Calculated properties

| Formula | Space group | System | Functional | Remark | Result | observed |
|---|---|---|---|---|---|---|
| BaTiO3 | I4/m | - | SCAN | - | hole effective mass (harmonic mean over directions) 2.237 m₀ | - |
| ZrTi4V2N7 | R3m | - | GGA-PBEsol | - | near-Fermi-level density of states (DOS, window half-width ≈ 0.4 eV) 0.521 states/eV per atom | - |
| Ti2Mo2CN | Imm2 | - | GGA-PBEsol | - | longest N bond length in the first coordination shell 2.102 Å | - |
| ThTc2Si2 | I4/mmm | +0.8% biaxial strain in the (001) plane | r²SCAN | - | lattice parameter a 4.320 Å; lattice constant c 9.584 Å; crystallographic density Dx 8.987 g/cm³; average nearest-neighbour interatomic distance 2.583 Å; strain along the (001) plane normal -1.074 % | - |
| Mg3Ag2Se4 | P-43m | - | PBE+D3(BJ) | - | frequency of the lowest Γ-point optical mode (negative values denote imaginary frequencies) 31.70 cm-1 | - |
| ordered Mg0.5Cd0.5ZnSiO4 | C2 | (010)-plane biaxial strain: -0.5% | SCAN | doubtful | hole effective mass (harmonic mean over directions) 2.855 m₀ | - |
| ordered Ga0.5In0.5P0.5Sb0.5 | R3m | uniaxial [0001] strain of -1.6% | GGA-PBEsol | - | lattice parameter a 4.253 Å; lattice constant c 20.41 Å; crystallographic density Dx 5.255 g/cm³; average nearest-neighbour interatomic distance 2.467 Å; shortest Sb–neighbor distance in the first coordination shell 2.613 Å; longest Sb bond length in the first coordination shell 2.793 Å | - |
| B2 ScCd | Pm-3m | at p = 1 GPa | PW91 | - | near-Fermi-level density of states (DOS, window half-width ≈ 0.2 eV) 1.066 states/eV per atom; ⟨vF⟩ 3.275 10⁵ m/s | - |
| V2O3 | R-3m | at 2 GPa | GGA-PBEsol | - | cell volume per atom 17.2 A^3/atom | V2O3 (R-3c) at ambient pressure: volume = 9.91 Å³/atom (diffraction) |
| ordered Ga0.5Al0.5N | P3m1 | P3m1 atomic arrangement with 33% mixed pairs | PW91 | doubtful: it includes the strain energy of another functional's geometry | configurational energy relative to the ordered P3m1 structure containing 17% unlike pairs 0.792 meV/atom | - |
| LaYO3 | P-3m1 | - | MACE-MPA-0+D3(BJ) (machine-learned potential) | - | cell volume per atom 14.9 A^3/atom | - |
| Li2TaSbO6 | R-3 | - | GGA-PBE | - | elastic constant C13 99.51 GPa; elastic constant C33 274.4 GPa; elastic constant C44 119.3 GPa; VRH Poisson's ratio 0.217; polycrystalline longitudinal sound velocity 6.689 km s⁻¹; transverse sound velocity vt of the polycrystalline aggregate 4.019 km s⁻¹ | - |
| Ga2AlBN4 | Pm | -3% biaxial strain in the (001) plane, other dimensions held | GW (G₀W₀@PBE) | - | calculated band-gap energy 3.60 eV | - |
| ordered In0.25Ga0.25Sc0.5N | P3m1 | at the lattice parameters of InGaAl2N4 | PET-OMAD-S (machine-learned potential) | - | frequency of the lowest Γ-point optical mode (negative values denote imaginary frequencies) 34.89 cm-1 | - |
| PdTeSe | C2/m | uniaxial [010] strain of +0.75% | GGA-PBE | - | longest Pd bond length in the first coordination shell 2.707 Å; average lateral strain -0.266 % | - |
| NiCu2Al2 | R3m | - | SevenNet-l3i5 (machine-learned potential) | - | frequency of the lowest Γ-point optical mode (negative values denote imaginary frequencies) 69.62 cm-1 | - |
| hcp Ni | - | - | DFT-LDA | - | magnetization M 0.61 μ_B/atom | Ni (fcc, Fm-3m): saturation moment per atom = 0.616 μB (ground state, T = 0) |
| beta-LiAl | Fd-3m | - | GGA-PBEsol | - | near-Fermi-level density of states (DOS, window half-width ≈ 0.2 eV) 0.183 states/eV per atom; ⟨vF⟩ 5.404 10⁵ m/s; Drude ħω_p (rms average over x, y and z) 3.041 eV; ρ × λ (directional average) 30.82 10⁻¹⁶ Ω m² | - |
| delafossite CuAlO2 | R-3m | (0001)-plane biaxial strain: -1.2% | PET-OMAD-S (machine-learned potential) | - | cell volume per atom 9.7 A^3/atom | unstrained CuAlO2 (R-3m): volume = 10.04 Å³/atom (diffraction) |
| cubic perovskite BaSnO3 | - | - | rigid-ion Morse (force field) | - | GH 92.23 GPa; polycrystalline Young's modulus (Hill) 230.7 GPa; elastic constant C11 267.3 GPa; elastic constant C12 97.52 GPa; elastic constant C44 97.49 GPa; VRH Poisson's ratio 0.251 | shear modulus = 99.9 GPa (cubic, ceramic), Young's modulus = 244 GPa (cubic, ceramic, 298 K, about 95% dense), Poisson's ratio = 0.22 (ceramic, 298 K, 95% dense, derived from measured E and G) |
| TlPO3 | P-421c | uniaxial [001] strain of +1% | GGA-PBEsol | - | average lateral strain -0.319 % | - |
| PbVO2Se | P4/mmm | at the lattice parameters of PbZrO2Se | DFT-LDA | - | near-Fermi-level density of states (DOS, window half-width ≈ 0.2 eV) 0.406 states/eV per atom; spin polarisation near the Fermi level 94.31 %; maximum site-projected spin moment 1.395 μ_B | - |
| HfNbO4 | P-4m2 | - | AM05 | - | near-Fermi-level density of states (DOS, window half-width ≈ 0.2 eV) 0.647 states/eV per atom | - |
| NbW2Si6 | C222 | +3% uniaxial strain along [100] | GGA-PBEsol | - | cell volume per atom 13.9 A^3/atom | - |
| Sr2PbZrO6 | P4/mmm | - | SevenNet-0 (machine-learned potential) | without LO-TO splitting | ω_max(Γ) 725 cm-1 | - |
| PbAl2HfO6 | Imm2 | -1% biaxial strain in the (010) plane | GGA-PBE | - | longest O bond length in the first coordination shell 2.124 Å; strain along the (010) plane normal 1.046 % | - |
| PdRu3Ge4 | Pm | - | PET-OMat-S (machine-learned potential) | - | GH 74.83 GPa; polycrystalline Young's modulus (Hill) 194.9 GPa; VRH Poisson's ratio 0.302; polycrystalline longitudinal sound velocity 5.281 km s⁻¹; transverse sound velocity vt of the polycrystalline aggregate 2.811 km s⁻¹; elastic Debye temperature θD 376.3 K | - |
| Cs3CoZn2F9 | P63/mmc | - | PBE+U | - | lattice parameter a 6.188 Å; lattice constant c 14.91 Å | - |
| Th2ZnN3 | Immm | - | MACE-MPA-0 (machine-learned potential) | - | bulk modulus B0 143 GPa | - |
| PbHfO2S | P4/mmm | at p = 3 GPa | GGA-PBE | - | elastic constant C33 198.6 GPa; elastic constant C44 31.87 GPa | - |
| ordered Ba0.5Sr0.5Fe2Se3 | Amm2 | ferromagnetic (001) planes stacked antiferromagnetically | GGA-PBE | - | near-Fermi-level density of states (DOS, window half-width ≈ 0.4 eV) 0.581 states/eV per atom; maximum site-projected spin moment 2.905 μ_B; ΔE relative to the FM-initialized calculation -18.31 meV per Fe atom | - |
| ordered Hf0.25Ti0.75O2 | R-3m | - | r²SCAN | - | calculated band-gap energy 1.77 eV | - |